cubic CaTiO$_3$ (Pm$\bar{3}$m); HSE06+D3(BJ)-ATM; theoretical min. direct gap: 3.903 eV; vs experiment: CaTiO3 (orthorhombic perovskite, Pnma): smallest direct gap 3.5 eV (Gamma-Gamma, approximate)
fergusonite YNbO$_4$ (C2/c), -2.4% uniaxial strain along [100]; HSE06@PBE; theoretical min. direct gap: 5.674 eV; vs experiment: unstrained YNbO4 (monoclinic fergusonite, C2/c): band gap 4.55 eV (powder, UV-vis diffuse reflectance)